| Crystal | Space group | Case | Method | Atomic volume [Å3/atom] | measured |
|---|---|---|---|---|---|
| GeSiC | Imm2, orthorhombic | (001)-plane biaxial strain: -2% | GFN1-xTB (tight binding) | 15.0 | - |
| CoNiSi4 | P4/mmm, tetragonal | under uniaxial strain of -0.8% in the [100] direction | GFN1-xTB (tight binding) | 14.2 | - |
| SnPbGe2 | Pmn21 | -1% biaxial strain in the (001) plane | r2SCAN | 29.9 | - |
| Au7Ag | Pmmm, orthorhombic | under uniaxial strain of +0.75% in the [001] direction | PBE+D3(BJ)+SOC | 17.1 | - |
| TaWN2 | Pmm2, orthorhombic | (010)-plane biaxial strain: +1% | r2SCAN | 10.6 | - |
| Pt | Fm-3m | at 15 GPa | EAM (force field) | 14.4 | Pt (Fm-3m) at ambient pressure: volume = 15.09 Å³/atom (diffraction) |
| CrIn2TiO6 | P-6m2 | - | LDA | 11.4 | - |
| PbSiGe2 | P3m1, trigonal | under uniaxial strain of -2.25% in the [11-20] direction | SevenNet-l3i5 (machine-learned potential) | 27.6 | - |
| T2-V5B2Si | - | (100)-plane biaxial strain: -0.8% | PBEsol | 10.8 | unstrained V5B2Si (I4/mcm): volume = 11.38 Å³/atom (diffraction) |
| ordered AgSn0.5Si0.5 | Pmn21, orthorhombic | - | r2SCAN | 20.0 | - |
| Ni2InGe | Fm-3m, cubic | - | PBEsol | 13.8 | - |
| Cu3GaN | Pm-3m, cubic | at 5 GPa | PBEsol | 11.7 | - |
| BST 50/50 | Pmm2, orthorhombic | under uniaxial strain of +0.75% in the [100] direction | vdW-DF-cx | 12.4 | - |
| NaCl-type strontium monosulfide | - | at 1.5 GPa | PBEsol | 25.9 | SrS (Fm-3m) at ambient pressure: volume = 27.26 Å³/atom (diffraction) |
| c-hafnium(IV) oxide | - | - | r2SCAN | 10.6 | volume = 11.15 Å³/atom (diffraction) |
| SnGe9 | R3m | -3.6% uniaxial strain along [1-100] | PBEsol | 23.6 | - |
| Sr2BiTaO6 | Pmm2, orthorhombic | - | LDA | 16.1 | - |
| GeTi3O8 | R3m, rhombohedral | (0001)-plane biaxial strain: +3.6% | rigid-ion Morse (force field) | 23.5 | - |
| In6Se7 | P21/m, monoclinic | under uniaxial strain of -0.8% in the [010] direction | PET-OMat-S (machine-learned potential) | 27.1 | unstrained In6Se7 (P21): volume = 25.55 Å³/atom (diffraction) |
| K2Ag2SeTe | P4mm | +2.4% uniaxial strain along [001] | r2SCAN | 28.4 | - |
| Ga4PAs2Sb | Pm, monoclinic | (001)-plane biaxial strain: -2.4% | PBE | 23.6 | - |
| ordered Ge0.4Si0.6C | P3m1, trigonal | (0001)-plane biaxial strain: -1.5% | PBE | 10.9 | - |
| lithium nitrate | R-3c, rhombohedral | - | PBE | 10.0 | - |
| Na4SnO3 | Cc, monoclinic | - | LDA | 15.8 | - |
| B1 lead monotelluride | - | - | PET-OMat-S (machine-learned potential) | 35.5 | volume = 29.18 Å³/atom (diffraction) |
| CuAuTe | Cmcm, orthorhombic | - | PBE | 23.9 | - |
| ordered CdSe0.25S0.75 | P-43m, cubic | - | Stillinger-Weber (force field) | 25.5 | - |
| GeTiO4 | P-6m2, hexagonal | - | PBEsol | 22.9 | - |
| rock-salt ZrN | Fm-3m | - | MACE-MPA-0 (machine-learned potential) | 12.2 | volume = 11.99 Å³/atom (diffraction) |
| NbWMo2 | Fm-3m, cubic | - | PBE | 16.3 | - |
| RhPtCu6 | P-6m2, hexagonal | (10-10)-plane biaxial strain: +2% | PBE | 13.1 | - |
| GaPb3 | P63/mmc | +1% biaxial strain in the (0001) plane | PBE | 29.7 | - |